Simulation summary

When LaSn2 (I41/amd, #141) is calculated with r2SCAN meta-GGA (remark: without LO-TO splitting), the top optical phonon is 168 cm⁻¹.

We ran DFT (PBEsol) on Al3Ga2N5 (I4/mmm, #139) (+3.6% shear, axes [110] and [001]) (remark: without LO-TO splitting) and found that its top optical phonon is 763 cm⁻¹.

We ran DFT (PBEsol) on Hf2Sn (Cmmm, #65) ((100)-plane biaxial strain: -1%) (remark: without LO-TO splitting) and found that its top optical phonon is 181 cm⁻¹.

When Cu2MoBr6 (R-3) is calculated with r2SCAN+D3(BJ) (remark: without LO-TO splitting), the top optical phonon is 224 cm⁻¹.

When AlPt6Sc (P4/mmm, #123) is calculated with DFT (PBEsol) (remark: without LO-TO splitting), the top optical phonon is 279 cm⁻¹.

We ran DFT (PBEsol) on Au2AgZn (P4/mmm) (remark: without LO-TO splitting) and found that its top optical phonon is 179 cm⁻¹.

We ran r2SCAN meta-GGA on RbKAg2Se2 (P-3m1) (remark: without LO-TO splitting) and found that its top optical phonon is 147 cm⁻¹.

When Pb3Ge2Se2Te3 (Imm2) is calculated with r2SCAN meta-GGA (remark: without LO-TO splitting), the top optical phonon is 170 cm⁻¹.

We ran PET-OMAD-S+D3(BJ) (machine-learned potential) on 3R-S2W (R3m, #160) (+3% shear, axes [1-100] and [11-20]) (remark: without LO-TO splitting) and found that its top optical phonon is 433 cm⁻¹. In the lab, S2W (P63/mmc) shows a highest zone-centre phonon of 438 cm⁻¹ (at 300 K, by infrared reflectance, on a pressed pellet).

We ran DFT (PBEsol) on BeZn3S2Se2 (Amm2) (remark: without LO-TO splitting) and found that its top optical phonon is 491 cm⁻¹.

We ran r2SCAN meta-GGA on Cd2S3TeZn2 (R3m, #160) ((0001)-plane biaxial strain: -1%) (remark: without LO-TO splitting) and found that its top optical phonon is 333 cm⁻¹.

When Cl6GeLi2Pb (R3, #146) is calculated with DFT (PBEsol) (remark: without LO-TO splitting), the top optical phonon is 288 cm⁻¹.